## SiSe2 (I-42d, tetragonal)
DFT-LDA results
calculated bandgap: 2.31 eV
lab value: SiSe2 (phase not stated): band gap 2.4 eV

## MgZnCdO3 (Cm, monoclinic)
DFT-LDA results
calculated bandgap: 0.78 eV

## CoCu(100) slab (C2/m, monoclinic), 8.1 Å film
AM05 results
calculated bandgap: 0.00 eV

## HfZr(11-20) slab (P-6m2, hexagonal), 4.8 Å film
AM05 results
calculated bandgap: 0.00 eV

## AlIn3C2O2 (P3m1, trigonal)
HSE06 hybrid DFT results
calculated bandgap: 0.00 eV

## BiSbS3, 2D sheet
HSE06 hybrid DFT results
calculated bandgap: 1.28 eV

## CaPbTi2O6 (P4/mmm, tetragonal)
B3LYP results
calculated bandgap: 3.66 eV

## trigonal Te (P3221), (10-11) surface, 8.5 Å film
DFT-LDA results
calculated bandgap: 0.00 eV
lab value: bulk Te (P3121): band gap 0.34 eV (crystalline Te)

## C49 TiSi2(001) slab, 3.6 Å film
DFT (PBE) results
calculated bandgap: 0.00 eV
lab value: bulk TiSi2 (C49, Cmcm): band gap 0 eV (metallic, no gap)

## In2AlPAs2 (Cm, monoclinic)
r2SCAN meta-GGA results
calculated bandgap: 1.10 eV

## MnCoBi3Sb (Pm, monoclinic)
DFT (PBE) results
calculated bandgap: 0.00 eV

## InGaSbAs(11-20) slab (P3m1, trigonal), 4.4 Å film
DFT (PBEsol) results
calculated bandgap: 1.53 eV

## PbSnO3 (Cmcm, orthorhombic)
PBEsol0 results
calculated bandgap: 3.77 eV
lab value: PbSnO3 (Fd-3m): band gap 2.8 eV (powder, UV-vis diffuse reflectance)

## ZrO2, thin (001)-oriented layer, about 14 Å thick
DFT-LDA results
calculated bandgap: 3.02 eV

## Na6SbPS8 (P-4)
DFT (PBE) results
calculated bandgap: 1.79 eV

## NbMnP(010) slab (Pnma, orthorhombic), 5.4 Å film
r2SCAN meta-GGA results
calculated bandgap: 0.00 eV